First-principles data

GeNa2O6Te (space group R-3, #148), same cell size and shape as Na2TiTeO6
functional: MACE-MPA-0 (machine-learned potential)
remark: without LO-TO splitting
ω_max(Γ): 674 cm^-1

CHf2Si (space group Pmn21, #31)
functional: PET-OMat-S (machine-learned potential)
remark: without LO-TO splitting
ω_max(Γ): 579 cm^-1

LuNOZn (space group Pmma, #51)
functional: PBEsol
remark: without LO-TO splitting
ω_max(Γ): 543 cm^-1

Lu2C3N6 (space group R-3c), on the lattice of Sc2C3N6
functional: HSE06
remark: without LO-TO splitting
ω_max(Γ): 2402 cm^-1
observed: unstrained Lu2C3N6 (R-3c): highest zone-centre phonon = 2080 cm⁻¹ (infrared)

CdI2-type HfSe2, under 1 GPa
functional: r²SCAN+D3(BJ)
remark: without LO-TO splitting
ω_max(Γ): 225 cm^-1

B2GaInSb4 (space group Amm2, #38)
functional: r2SCAN
remark: without LO-TO splitting
ω_max(Γ): 514 cm^-1

Cu4Ti3 (space group I4/mmm, #139), [001] axis strained uniaxially by +0.5%
functional: EAM (force field)
remark: doubtful: it relaxed to a cell whose proportions differ from the given one's by over 8%; without LO-TO splitting
ω_max(Γ): 275 cm^-1

BaBr6Ca2 (space group P-31m, #162)
functional: LDA
remark: without LO-TO splitting
ω_max(Γ): 224 cm^-1

As2O2Se (space group I4/mmm, #139)
functional: MACE-MPA-0 (machine-learned potential)
remark: without LO-TO splitting
ω_max(Γ): 472 cm^-1

Al4As6BIn (space group P3m1, #156)
functional: SevenNet-0 (machine-learned potential)
remark: without LO-TO splitting
ω_max(Γ): 464 cm^-1

NPSc2 (space group P4/mmm, #123), under 1.5 GPa
functional: r2SCAN
remark: without LO-TO splitting
ω_max(Γ): 454 cm^-1

Hg6S5Se (space group Pmm2, #25)
functional: PET-MAD-S 1.6 (machine-learned potential)
remark: without LO-TO splitting
ω_max(Γ): 267 cm^-1

Cu2O2Sr (space group I41/amd, #141)
functional: r2SCAN
remark: without LO-TO splitting
ω_max(Γ): 609 cm^-1

CoGaPdTi (space group I-4m2, #119), under 4 GPa
functional: HSE06
remark: without LO-TO splitting
ω_max(Γ): 291 cm^-1

CuK2RbSe2 (space group I4/mmm, #139)
functional: PBEsol
remark: without LO-TO splitting
ω_max(Γ): 337 cm^-1

MgY2GeN4 (space group I-42m)
functional: PET-OMat-S (machine-learned potential)
remark: without LO-TO splitting
ω_max(Γ): 634 cm^-1

As2CuGa3Te2 (space group P-4m2, #115), +1% equibiaxial strain in (110), other strain components zero
functional: PBEsol
remark: without LO-TO splitting
ω_max(Γ): 247 cm^-1

LaMg (space group Cmcm)
functional: PBEsol
remark: without LO-TO splitting
ω_max(Γ): 246 cm^-1

AlGa3Ge2Rb4Si2 (space group Imm2, #44)
functional: r2SCAN
remark: without LO-TO splitting
ω_max(Γ): 436 cm^-1

Br8HfTh (space group I-4m2, #119)
functional: HSE06
remark: without LO-TO splitting
ω_max(Γ): 216 cm^-1

Al2AsB3P4 (space group R3m, #160)
functional: r2SCAN
remark: without LO-TO splitting
ω_max(Γ): 761 cm^-1

Al2GaInP2Sb2 (space group P2, #3), (001) plane strained biaxially by -1.2%
functional: r2SCAN
remark: without LO-TO splitting
ω_max(Γ): 385 cm^-1

AlCu2InOSe3 (space group P1, #1)
functional: PBEsol
remark: without LO-TO splitting
ω_max(Γ): 642 cm^-1

Cu8Ga (space group I4/mmm, #139)
functional: PBEsol
remark: without LO-TO splitting
ω_max(Γ): 226 cm^-1

Pd2LiCd5 (space group Cmmm)
functional: r2SCAN
remark: without LO-TO splitting
ω_max(Γ): 335 cm^-1

B11 CuTi, (100) plane strained biaxially by -2.4%
functional: HSE06
remark: without LO-TO splitting
ω_max(Γ): 330 cm^-1

AgInSSe (space group I212121, #24)
functional: r2SCAN
remark: without LO-TO splitting
ω_max(Γ): 308 cm^-1

AgAlS4Zn2 (space group I-42m, #121)
functional: r2SCAN
remark: without LO-TO splitting
ω_max(Γ): 447 cm^-1

AsIn4P2Sb (space group I-4, #82)
functional: r2SCAN
remark: without LO-TO splitting
ω_max(Γ): 312 cm^-1

C3Ge4Sn5 (space group P3m1, #156)
functional: r2SCAN
remark: without LO-TO splitting
ω_max(Γ): 692 cm^-1

Bi3InSe3Te3 (space group R3m, #160)
functional: r²SCAN+D3(BJ)
remark: without LO-TO splitting
ω_max(Γ): 169 cm^-1

HfN2O4Y2Zr (space group C2, #5)
functional: PBEsol
remark: without LO-TO splitting
ω_max(Γ): 830 cm^-1